Computed values

Calculations on Ca₃InO (space group Pm3̄m) with r2SCAN meta-GGA yield a largest atomic moment of 0.11 μB, a magnetisation of 0.03 T, a size of the spin polarisation at Fermi level of 9 % and a lead of parallel spins over the best other order of 8 meV per magnetic atom.

In experiments on Ni3TeO6 (R3), the ordered moment is 2.03 μB (for Ni, neutron powder diffraction). With r²SCANh, we obtain for nickel orthotellurate (space group R3) (remark: the magnetic order is undecided) a largest atomic moment of 1.69 μB, a magnetisation of 0.00 T and a lead of parallel spins over the best other order of -10 meV per magnetic atom.

With r2SCAN meta-GGA, we obtain for La₄Ti₂W₇O₂₇ (space group Cmmm) (remark: the magnetic order is undecided) a largest atomic moment of 0.07 μB, a magnetisation of 0.02 T, a size of the spin polarisation at Fermi level of 3 % and a lead of parallel spins over the best other order of 1 meV per magnetic atom.

Calculations on Cs₄Na₄Sb (space group I4/m) with r2SCAN meta-GGA yield a largest atomic moment of 0.12 μB, a magnetisation of 0.00 T and a size of the spin polarisation at Fermi level of 0.00 %.

Calculations on Ba₂Fe₂GeO₇ (space group P2₁) with r²SCAN+U yield a largest atomic moment of 3.75 μB, a magnetisation of 0.00 T and a lead of parallel spins over the best other order of -130 meV per magnetic atom.

In the lab, CrF2 (P21/c) shows an ordered moment of 3.96 μB (for Cr, 4.2 K). With r2SCAN meta-GGA, we obtain for chromium(II) fluoride (space group P2₁/c) a largest atomic moment of 3.10 μB, a magnetisation of 1.19 T and a lead of parallel spins over the best other order of 1.4 meV per magnetic atom.

Calculations on Sc₄ZrAu₅ (space group P4/m) with r2SCAN meta-GGA yield a largest atomic moment of 0.89 μB, a magnetisation of 0.00 T, a size of the spin polarisation at Fermi level of 0.00 % and a lead of parallel spins over the best other order of -5.4 meV per magnetic atom.

With r2SCAN meta-GGA, we obtain for Co₇ZnB₄ (space group Cmmm) a largest atomic moment of 1.50 μB, a magnetisation of 0.00 T, a size of the spin polarisation at Fermi level of 0.00 % and a lead of parallel spins over the best other order of -10 meV per magnetic atom.

With r2SCAN meta-GGA, we obtain for RbIrTaO₆ (space group Imm2) a largest atomic moment of 1.01 μB, a magnetisation of 0.00 T and a lead of parallel spins over the best other order of -11 meV per magnetic atom.

Calculations on MnSi(BO3)2 (space group R-3) with r²SCAN+U yield a largest atomic moment of 4.35 μB, a magnetisation of 0.00 T and a lead of parallel spins over the best other order of -1 meV per magnetic atom.

With r²SCAN+U, we obtain for Li₂CrO₃ (space group Fddd) a largest atomic moment of 1.67 μB, a magnetisation of 0.00 T and a lead of parallel spins over the best other order of -9 meV per magnetic atom.

With r2SCAN meta-GGA, we obtain for Sc5Tc3B4 (space group Pmmm) a largest atomic moment of 0.69 μB, a magnetisation of 0.00 T, a size of the spin polarisation at Fermi level of 0.00 % and a lead of parallel spins over the best other order of -4 meV per magnetic atom.

With r2SCAN meta-GGA, we obtain for TlFe3Te3 (space group P21/m) a largest atomic moment of 3.03 μB, a magnetisation of 0.61 T, a size of the spin polarisation at Fermi level of 21 % and a lead of parallel spins over the best other order of 28.5 meV per magnetic atom.

With r²SCAN+U, we obtain for rutile iron dioxide a largest atomic moment of 3.28 μB, a magnetisation of 0.00 T and a lead of parallel spins over the best other order of -101 meV per magnetic atom.

Calculations on Mg₆Ti₂VO₅N₄ (space group P2/c) with r2SCAN meta-GGA yield a largest atomic moment of 1.37 μB, a magnetisation of 0.00 T and a lead of parallel spins over the best other order of -231 meV per magnetic atom.

Calculations on MnTiGeO₅ (space group Pnnm) with r²SCAN+U yield a largest atomic moment of 4.03 μB, a magnetisation of 0.00 T and a lead of parallel spins over the best other order of -2 meV per magnetic atom.